Calculated properties

According to SevenNet-0 (machine-learned potential), Ti5Fe4Ga (space group P4/mmm) (remark: without LO-TO splitting) has a highest Γ-point phonon frequency of 288 cm-1. At the r²SCAN+SOC level, the C_P defect in Y8As4P3S (space group R-3m) (1 in 6) (remark: doubtful: it includes the strain energy of another functional's geometry) shows an energy of substitution of 3.4 eV. At the GGA-PBEsol level, Mg3Se2S (space group Cm) shows a calculated energy gap of 2.6 eV. According to HSE06 hybrid DFT, the neutral V_Sr defect in Sr2ZnGa4Al3 (space group P-4m2) (30-atom cell, from the pure elements) (remark: doubtful: it includes the strain energy of another functional's geometry) has an E_form of 3.1 eV. Experiment gives SrCaSn (Pnma) a volume of 35.12 Å³/atom (diffraction). According to HSE06 hybrid DFT, SrCaSn (space group Pnma) has a V/N of 35 Å3/atom. At the HSE06 hybrid DFT level, In substituting for Ca in Ca2SnO4 (space group Pbam) (1 in 8) (remark: doubtful: it includes the strain energy of another functional's geometry) shows an energy of substitution of 5.2 eV. According to optPBE-vdW, BaPt3 (space group R-3m) has a near-Fermi-level density of states (DOS, window half-width ≈ 0.2 eV) of 0.527 states/eV per atom. At the DFT-LDA level, a (0 0 1) slab of VIr2 (space group I4_1/amd) (17.3 Å film) shows a calculated energy gap of 0.0 eV. At the PBEsol+SOC level, Nb4CrFeB4 (space group P4/m) shows a net magnetization of 0.2 μ_B/atom. At the HSE06+D3(BJ) level, the As_S defect in Hf2SSe3 (space group P2/m) (1 in 4) shows an energy of substitution of 3.0 eV. According to MS0, the As_S defect in Ag2Al2STe3 (space group C2) (1 in 4) has a calculated widest band gap in the vicinity of the Fermi level of 1.252 eV and a calculated energy separation between the highest filled and lowest empty states of 0.127 eV. At the GGA-PBEsol level, a (11-20) slab of SrMg2H6 (space group P-31m) (10.2 Å film) (remark: doubtful: the cells may differ in a second way, such as a distortion that only some of them made, so their differences needn't come from the stated change) shows a surface energy per unit area of 0.5 J/m2.